DFT results

With r²SCAN+D3(BJ), we obtain for the (100) Pt4CuSn surface (space group C2/m, monoclinic) (4.4 Å thick) (remark: doubtful) a DOS within ~0.2 eV of E_F of 1.032 states/eV per atom.
Calculations on Pd2AuSn4 (space group C2/m, monoclinic) with SG4 yield a DOS within ~0.2 eV of E_F of 0.371 states/eV per atom.
Calculations on LaPtPdIn (space group P63mc, hexagonal) with r²SCAN+SOC yield a DOS within ~0.2 eV of E_F of 0.501 states/eV per atom.
Calculations on the (10-10) Zr2MoB6 surface (space group P6/mmm, hexagonal) (9.3 Å thick) with r2SCAN yield a DOS within ~0.2 eV of E_F of 0.297 states/eV per atom.
Calculations on the (110) CrGeO4 surface (space group I41md, tetragonal) (6.6 Å thick) with HSE06 (remark: doubtful: the run may have ended in a false, metastable or unconverged electronic or spin state) yield a DOS within ~0.2 eV of E_F of 0.258 states/eV per atom, a spin polarisation near the Fermi level of 100 % and a maximum local spin moment of 2.437 μ_B.
Calculations on a (100) film of ThPd2Ge2 (about 8 Å thick, with Ga for the outermost Ge) with PBEsol yield a DOS within ~0.2 eV of E_F of 0.584 states/eV per atom.
Calculations on the (110) TiPtAu surface (space group I4mm, tetragonal) (7.1 Å thick) with PBEsol yield a DOS within ~0.2 eV of E_F of 0.690 states/eV per atom.
Calculations on the (100) surface of TiCoNi2Si2 (space group P21/m) (11.4 Å film) with HSE06 yield a DOS within ~0.2 eV of E_F of 0.486 states/eV per atom.
Calculations on the (010) La6PS5 surface (space group C2/m, monoclinic) (12.4 Å thick) with HSE06 (remark: doubtful) yield a DOS within ~0.2 eV of E_F of 0.315 states/eV per atom.
With BEEF-vdW, we obtain for the (001) Ti2Sn surface (space group Cmcm, orthorhombic) (11.1 Å thick) a DOS within ~0.2 eV of E_F of 1.528 states/eV per atom.
With HSE06, we obtain for CuFeSb (space group P4/nmm) a DOS within ~0.2 eV of E_F of 0.208 states/eV per atom, a spin polarisation near the Fermi level of 19.27 % and a maximum local spin moment of 2.983 μ_B. As measured, CuFeSb (P4/nmm) has an ordered moment of 1.5 μB (for Fe, neutron powder diffraction).
Calculations on the (100) TaCo4Al3 surface (space group I4/mmm, tetragonal) (8.2 Å thick) with r²SCAN+rVV10 yield a DOS within ~0.2 eV of E_F of 0.429 states/eV per atom, a spin polarisation near the Fermi level of 11.80 % and a maximum local spin moment of 1.161 μ_B.
With LDA, we obtain for Ag2SbS3 (space group Imm2) (remark: doubtful: the cell's symmetry or starting geometry may have kept it from a lower structure) a DOS within ~0.2 eV of E_F of 0.263 states/eV per atom.
Calculations on the (100) surface of Ag2Al (space group P4/nmm) (7.1 Å film) with WC (remark: doubtful) yield a DOS within ~0.2 eV of E_F of 0.410 states/eV per atom.
With rMS-RPBEl, we obtain for the (0001) surface of NiSnSb (space group R-3m) (7.0 Å film) a DOS within ~0.2 eV of E_F of 0.620 states/eV per atom.
Calculations on the (11-20) surface of Mo4C3 (space group R3m) (7.5 Å film) with PBEsol yield a DOS within ~0.2 eV of E_F of 0.577 states/eV per atom.
With HISS, we obtain for the (001) AuBi surface (space group Fddd, orthorhombic) (11.6 Å thick) a DOS within ~0.2 eV of E_F of 0.393 states/eV per atom.
Calculations on the (101) W4Pt5Cu surface (space group P4/mmm, tetragonal) (10.8 Å thick) with r2SCAN yield a DOS within ~0.2 eV of E_F of 0.677 states/eV per atom.
With r²SCAN+D3(BJ)-ATM, we obtain for the (110) Hf5MoRu4 surface (space group P4/mmm, tetragonal) (4.5 Å thick) a DOS within ~0.2 eV of E_F of 0.684 states/eV per atom.
Calculations on the (100) ScNiC2 surface (space group P4/nmm, tetragonal) (10.0 Å thick) with LDA yield a DOS within ~0.2 eV of E_F of 0.479 states/eV per atom.
With vdW-DF2, we obtain for the (100) surface of Au3SnSb2 (space group I4/mmm) (6.0 Å film) a DOS within ~0.2 eV of E_F of 0.526 states/eV per atom.
Calculations on the (010) Ca2AlSi surface (space group Amm2, orthorhombic) (6.6 Å thick) with r2SCAN yield a DOS within ~0.2 eV of E_F of 0.553 states/eV per atom.
With r²SCAN+D3(BJ), we obtain for copper peroxide (space group R-3m, rhombohedral) a DOS within ~0.2 eV of E_F of 0.891 states/eV per atom and an average electron speed at the Fermi level of 2.262 10⁵ m/s.
Calculations on Au2Cu3 (space group I4/mmm) with rMS-RPBEl yield a DOS within ~0.2 eV of E_F of 0.306 states/eV per atom.
With HSE06, we obtain for the (10-10) NbCoP surface (space group P-62m, hexagonal) (5.2 Å thick) a DOS within ~0.2 eV of E_F of 0.649 states/eV per atom.
With HSE06, we obtain for a (100) film of Mn5Ge (about 7 Å thick, with Cu for the outermost Mn) a DOS within ~0.2 eV of E_F of 0.381 states/eV per atom, a spin polarisation near the Fermi level of -19.77 % and a maximum local spin moment of 4.278 μ_B.
With HSE12s, we obtain for the (110) TaSi2C3 surface (space group Cmc21, orthorhombic) (14.8 Å thick) a DOS within ~0.2 eV of E_F of 0.265 states/eV per atom.
With PBEsol, we obtain for the (100) MgLaPd2Al surface (space group P4/nmm, tetragonal) (8.5 Å thick) a DOS within ~0.2 eV of E_F of 0.631 states/eV per atom.
With r2SCAN, we obtain for the (11-20) Ir2Cu3Al3 surface (space group P3m1, trigonal) (8.3 Å thick) a DOS within ~0.2 eV of E_F of 0.387 states/eV per atom.
Calculations on the (100) CaPdPtGe2 surface (space group I-4m2, tetragonal) (4.3 Å thick) with r²SCAN+SOC yield a DOS within ~0.2 eV of E_F of 0.614 states/eV per atom.
With HSE06, we obtain for Au5Ag4Al (space group P4/mmm, tetragonal) a DOS within ~0.2 eV of E_F of 0.237 states/eV per atom.
Calculations on a (010)-cut slab of VNi2Ge (about 8 Å thick, orientation given in the ordered crystal's axes, with palladium in place of the outermost nickel) with SOGGA yield a DOS within ~0.2 eV of E_F of 0.765 states/eV per atom.